First-principles data

[HSE] Ti2Cl3Br3 (space group R3), sheet, 2 layers: net magnetic moment = 0.25 μB per atom
[HSE06@PBE] rocksalt YN: theoretical smallest direct gap = 1.734 eV [expt.: smallest direct gap 1.45 eV (powder, optical absorption edge)]
[PET-OMat-S (machine-learned potential)] MoSSe (space group P-3m1, trigonal) (remark: doubtful: it includes the strain energy of another functional's geometry): formation energy = -0.75 eV per atom
[r²SCAN+rVV10] ReWS3Te (space group P2_1/m, monoclinic), 2D sheet, thickness of 2 layers: work function = 4.00 eV
[PBE+D3(BJ)] CaCl2-type CaBr2 (space group Pnnm), (001) surface, 10.8 Å film: electron affinity = 2.02 eV
[DFT-LDA] Al3Cu2 (space group P-3m1, trigonal), neutral copper self-interstitial (Cu_i), 45-atom cell, Al-rich growth conditions (remark: doubtful: it includes the strain energy of another functional's geometry): formation energy = 0.38 eV
[optB88-vdW] BiPtTe(001) surface (space group P2_13, cubic), 10.1 Å slab (remark: doubtful: it includes the strain energy of another functional's geometry): surface energy = 0.58 J/m²
[PBE+D3(BJ)] SnZrS4 (space group P2/m, monoclinic): mean spacing of the layers = 5.718 Å
[DFT-LDA] Pt2Fe12SiGe (space group I4/mmm, tetragonal): net magnetic moment = 1.70 μB per atom
[PET-MAD-S 1.6 (machine-learned potential)] Li2GeSe3 (space group Cc, monoclinic): bulk modulus = 30 GPa
[SevenNet-0 (machine-learned potential)] B1 MgO, antimony incorporated on the magnesium sublattice (SbMg), 1/16 substitution: substitution energy = 7.91 eV
[rev-vdW-DF2] Hg2Th, (11-20) slab, ≈7 Å thick, Hg → In substitution at the outermost Hg sites: work function = 4.16 eV
[MS2] CdAlGaTe4 (space group I-4): mean electron effective mass = 0.53 electron masses
[HSE06@PBE] Al3GaIn2P6 (space group P31m, trigonal): theoretical band gap = 2.25 eV
[AM05] Si3CGe2 (space group P3m1, trigonal): density of states within about 0.2 eV of the Fermi level = 0.129 states/eV per atom
[PBE+D3(BJ)] TaTe2 (space group P6_3/mmc, hexagonal), 2D sheet, thickness of 2 layers: mean distance to the nearest neighbour = 2.788 Å, height between the outermost atoms = 10.33 Å, mean spacing of the layers = 6.631 Å
[r²SCAN] full-Heusler Co2ZrGa (space group Fm-3m), (110) surface, 4.2 Å film: density of states within about 0.2 eV of the Fermi level = 0.680 states/eV per atom, spin polarisation near the Fermi level = -42.73 %, largest spin moment on one atom = 0.837 μB
[HSE06@PBE] MoWTe4 (space group C2/m, monoclinic), 2D sheet, thickness of 2 layers: theoretical band gap = 1.41 eV
[PBE+D3(BJ)] TaWS4 (space group P-6m2): density of states within about 0.4 eV of the Fermi level = 0.330 states/eV per atom
[GGA-PBEsol] TiSi, (010) slab, ≈8 Å thick, Ti → W substitution at the outermost Ti sites: theoretical band gap = 0.00 eV
[PET-OMat-S (machine-learned potential)] Zn4Mg2S3Te3 (space group P3m1, trigonal), neutral magnesium-site vacancy (VMg) (site 2 of 2), 36-site supercell, all Δμ = 0 relative to the elemental phases: formation energy = 3.98 eV
[r²SCAN] defect stannite ZnIn2Se4 (space group I-42m): hole mass (harmonic mean over directions) = 0.322 m_e
[SevenNet-0+D3(BJ) (machine-learned potential)] Ga3AlRb4O8 (space group P-4m2, tetragonal): formation energy = -2.02 eV per atom
[PBE+D3(BJ)] VAlSe4 (space group P2/m, monoclinic), 2D sheet, thickness of 2 layers: cleavage energy = 0.50 J/m²
[GGA-PBEsol] SnCa3H2 (space group Cmcm, orthorhombic), neutral calcium-site vacancy (VCa) (4-fold site), 24-atom simulation cell (remark: doubtful): net spin moment of the cell = 0.191 μB, largest spin moment on one atom = 0.020 μB
[HSE06@PBE] GeSiO4 (space group Cmmm, orthorhombic), neutral oxygen-site vacancy (VO) (next to 2 Ge and 1 Si), -1.5% biaxial strain in the (001) plane ({001} in the parent tetragonal cell), 24-atom supercell: theoretical widest gap near the Fermi level = 3.303 eV, theoretical gap between filled and empty levels = 3.303 eV
[GGA-PBE] alpha-ZnP2(001) surface, 18.4 Å slab: electron affinity = 3.52 eV
[GGA-PBEsol] NbZrCN (space group P4/mmm, tetragonal), phosphorus incorporated on the carbon sublattice (PC), at a (001) biaxial strain of +3.6% (ordered structure's axes), site fraction 1/8: lattice constant a = 3.290 Å, lattice constant c = 4.543 Å, mean distance from the doped site to its 6 nearest neighbours = 2.491 Å, change in volume per atom = 1.615 %
[MEAM (force field)] L10 NiPt(110) surface, 7.6 Å slab: surface energy = 2.18 J/m²
[EAM (force field)] FeCo2Pt3 (space group C2/m), (010) surface, 7.6 Å film: surface energy = 2.61 J/m²
[r²SCAN] GaInNAs (space group P3m1, trigonal) (remark: doubtful): mean Fermi velocity = 3.381 10⁵ m/s
[revPBE] TiHfH2 (space group Pm, monoclinic) (remark: doubtful: it includes the strain energy of another functional's geometry): formation energy = -0.29 eV per atom